DFT results

1. As1 Ir2 (#225): r2SCAN with the coupling to phonons linear specific heat coefficient at the r2SCAN level 2.38 mJ/(mol K²)
2. F6 Hg1 Sn1 (#148): r²SCAN optical permittivity ε_opt 2.45, min ω_opt(Γ) 88 cm⁻¹, ω_max(Γ) with LO–TO splitting 616 cm⁻¹
3. Al5 Li5 Mg2 Sc6 (#123): GGA-PBEsol density ρ 2.29 g/cm³, D(EF) 0.54 per eV per atom
4. Ni6Ga2B (Fm-3m): r2SCAN, for the best-conducting or the mean polarisation ħω_p of the lowest plasmon (most conductive polarisation or polarisation average) 10.06 eV
5. SbTeI (R3m): r2SCAN+rVV10, averaged at 300 K ⟨mh*⟩ 0.64 m0
6. Cl3 Li6 P1 (#12): r²SCAN atomic volume 19 A^3/atom
7. LiPt3Cd2 (P4/mmm): GGA-PBEsol calculated band gap 0.0 eV
8. Mg1 Y2 Zn2 (#65): GGA-PBE formation energy per atom -0.3 eV per atom
9. Na3HTe (P63/mmc): the Bethe-Salpeter equation (on r2SCAN's bands) BSE binding energy of the lowest singlet exciton 0.369 eV, energy of the first bright exciton relative to the lowest singlet exciton 0.000 meV, first bright exciton's total oscillator strength 4.09 per nm³, polarization-maximized oscillator strength of the lowest bright excitonic transition 12.3 per nm³, exciton singlet–triplet splitting 183.0 meV
10. Ag1 Au1 Hg1 S2 (#15): r²SCAN formation energy per atom -0.2 eV per atom
11. Ir2 Si2 Th1 (#129): r²SCAN net transport spin polarization along the majority-spin direction 0.0 %, minimum directional plasma frequency 1.73 eV, max. eigenvalue of the ωp tensor 4.14 eV, resistivity–mean free path product 17.0 10⁻¹⁶ Ω m², resistivity times electron mean free path along the axis where the product is smallest 12.8 10⁻¹⁶ Ω m², product of bulk resistivity and mean free path along the least favourable axis 48.3 10⁻¹⁶ Ω m²
12. chalcopyrite silver aluminum sulfide (#122): HSE atomic volume 21 A^3/atom; vs lab value: volume 20.80 Å³/atom (diffraction)